LuOF [R-3m] by PBEsol → volume 12.3 Å³/atom
Cs3K3H4F2 [C2] by r2SCAN (remark: doubtful) → electron effective mass 0.81 m_e
SSeTi [I2_12_12_1, orthorhombic], +1% uniaxial strain along [010] by WC → calculated smallest direct gap 1.415 eV
CoFeNi4Pt4 [P4mm, tetragonal] by HSE06 → magnetic moment 1.10 μB/atom
CdSeTe2Zn2 [P3m1, trigonal] by r2SCAN → elastic Debye temperature 210.2 K
C6H4Br2O2Se [Pc, monoclinic] by CHGNet 0.3.0+D3(BJ) (machine-learned potential) → volume 13.5 Å³/atom [expt.: volume = 13.96 Å³/atom (120 K, diffraction)]
BiHfZr2N4 [P2/m] by LDA (remark: doubtful: it includes the strain energy of another functional's geometry) → formation energy -1.27 eV/atom
Cr2Ru3Sn [P4/mmm] by PBEsol (remark: without LO-TO splitting) → highest zone-center phonon 299 cm-1
KAu2PO4 [I-42m] by LAK (remark: doubtful: it includes the strain energy of another functional's geometry) → formation energy -1.42 eV/atom
CaIrO3-type GeMgO3, -0.5% biaxial strain in the (001) plane by PBEsol → hole mass (harmonic mean over directions) 1.702 m_e, energy relative to the unstrained cell 0.716 meV/atom, mean in-plane stress, positive in tension -2.172 GPa
PbRuO3 [Pnma], at 4 GPa by r2SCAN (remark: doubtful) → volume 12.1 Å³/atom
H3Np [P-3m1, trigonal], +3.6% biaxial strain in the (0001) plane by PBEsol → volume 9.8 Å³/atom
Zr4HfSiN2 [P-6m2], -1.2% biaxial strain in the (0001) plane by PBEsol → calculated band gap 0.00 eV
SrCaAg2AsP [P-3m1], -1.5% biaxial strain in the (0001) plane by r2SCAN → volume 22.4 Å³/atom
Li2MgS2SiTe2 [C2, monoclinic] by r2SCAN → lowest optical phonon at the zone centre (negative if imaginary) 68.77 cm⁻¹
H4Si [I-43m, cubic], -2.4% biaxial strain in the (111) plane, other dimensions held by optPBE-vdW (remark: doubtful) → electron effective mass 0.90 m_e